According to r²SCAN+U, Mn7VO12 (C2/c) has a mean atomic volume of 11 Å^3/atom.

According to r²SCAN+rVV10, RbTlBr3 (C2/m) has a mean atomic volume of 33 Å^3/atom.

At the PBE level, Er4Rh7Sn6 (Im-3m) shows a mean atomic volume of 20 Å^3/atom.

According to r2SCAN, ScCuAuSi2 (I-4m2) (no spin) has a mean atomic volume of 16 Å^3/atom.

According to r2SCAN, NaTlTe2 (I-42d) has a mean atomic volume of 40 Å^3/atom.

According to r2SCAN, westerveldite (FeAs) has a mean atomic volume of 14 Å^3/atom. Experiment gives it a volume of 13.81 Å³/atom (diffraction).

According to r2SCAN, Cu2SnSiSe4 (Ama2) has a mean atomic volume of 25 Å^3/atom.

According to PBE, PbSiF6 (R3) has a mean atomic volume of 16 Å^3/atom.

According to r²SCAN+U, CoScO3 (Pnma) has a mean atomic volume of 9 Å^3/atom.

According to r2SCAN, Ba3Zn2As4 (C2/m) has a mean atomic volume of 28 Å^3/atom. Experimentally, Ba3Zn2As4 (C2/m) has a volume of 28.08 Å³/atom (296 K, diffraction).

According to r2SCAN, Na3Sr9P7 (P-6) has a mean atomic volume of 28 Å^3/atom.

At the r²SCAN+rVV10 level, Hg3Cl2 (I4/mmm) shows a mean atomic volume of 32 Å^3/atom.

At the r²SCAN+U level, beta-B2O3 (Cmc21) shows a mean atomic volume of 7 Å^3/atom. As measured, B2O3 (P3121) has a volume of 9.05 Å³/atom (diffraction).

At the r²SCAN+U level, LiCr2F6 (P1) shows a mean atomic volume of 12 Å^3/atom.

According to r2SCAN, LiCoFeO4 (Cm) has a mean atomic volume of 9 Å^3/atom.

At the r2SCAN level, LaNiAl2 (Pnma) shows a mean atomic volume of 19 Å^3/atom.